Simulation summary

| Crystal | Symmetry | System | lab value | Theory | Remark | Result |
|---|---|---|---|---|---|---|
| BaSrTi2O6 | P4/mmm | -1.5% biaxial strain in the (001) plane | - | CHGNet 0.3.0+D3(BJ) (machine-learned potential) | - | total energy per atom referenced to zero strain 5.522 meV/atom; ⟨σ∥⟩ (tension positive) -4.922 GPa |
| SnSSe | - | atomically thin sheet, on the lattice of MoSSe | - | PBE | doubtful | E_vac − EF 5.46 eV |
| cubic SrHfO3 | - | - | - | optB88-vdW | - | electron band mass 0.48 m_0 |
| TiMoN2 | P-3m1 | - | - | PBE | - | formation energy -0.99 eV atom⁻¹ |
| L12 AlFe3 | Pm-3m | - | AlFe3 (Fm-3m): band gap = 0 eV (metallic, no gap) | r²SCAN | - | calculated band gap 0.00 eV |
| Cr2AlNbS6 | R3 | - | - | PET-OMat-S (machine-learned potential) | - | cell volume per atom 17.9 Å³/atom |
| rhombohedral BaTiO3 | - | - | highest zone-centre phonon = 522 cm⁻¹ (single crystal, Raman scattering) | PBE | without LO-TO splitting | maximum zone-center phonon frequency (no LO-TO splitting) 540 1/cm |
| Ca2Mg4PBi3 | P3m1 | - | - | r²SCAN | - | cell volume per atom 27.8 Å³/atom |
| CaPbSe2 | R-3m | - | - | PBEsol | - | elastic tensor component C13 39.95 GPa; elastic tensor component C33 83.53 GPa; elastic tensor component C44 43.64 GPa; Poisson's ratio (Hill) 0.260; longitudinal wave velocity of the polycrystalline aggregate 3.868 km/s; transverse acoustic velocity vT in polycrystalline form 2.203 km/s |
| cubic perovskite CsCdF3 | Pm-3m | - | - | PBEsol | - | cell volume per atom 17.9 Å³/atom |
| CoPt3Al6 | P3m1 | - | - | PET-OMat-S (machine-learned potential) | - | formation energy -0.86 eV atom⁻¹ |
| Pd | - | - | shear modulus = 43 GPa (polycrystal, 298 K, coarse-grained, ultrasonic), Young's modulus = 117 GPa (cold worked), C11 = 234.1 GPa, C12 = 176.1 GPa (0 K, low-temperature limit), C44 = 71.2 GPa (single crystal), Poisson's ratio = 0.39 (fcc) | SevenNet-l3i5 (machine-learned potential) | - | Voigt–Reuss–Hill shear modulus 53.13 GPa; Hill Young's modulus EH 144.0 GPa; elastic tensor component C11 204.0 GPa; elastic tensor component C12 147.3 GPa; elastic tensor component C44 80.80 GPa; Poisson's ratio (Hill) 0.355 |
| phenacite-type Ge3N4 | - | +1% uniaxial strain along [1-100] | - | PET-MAD-S 1.6+D3(BJ) (machine-learned potential) | - | cell volume per atom 12.3 Å³/atom |
| InGaZnO4 | R3m | +1% uniaxial strain along [11-20] | unstrained InGaZnO4 (amorphous): electron mass = 0.34 m_e | PBEsol | - | electron band mass 0.17 m_0 |
| zinc-blende CdSe | - | - | CdSe (P63mc): volume = 28.05 Å³/atom (diffraction) | PBE | - | cell volume per atom 30.2 Å³/atom |
| Ga4AsSb3 | P-43m | - | - | PBE | - | cell volume per atom 28.4 Å³/atom |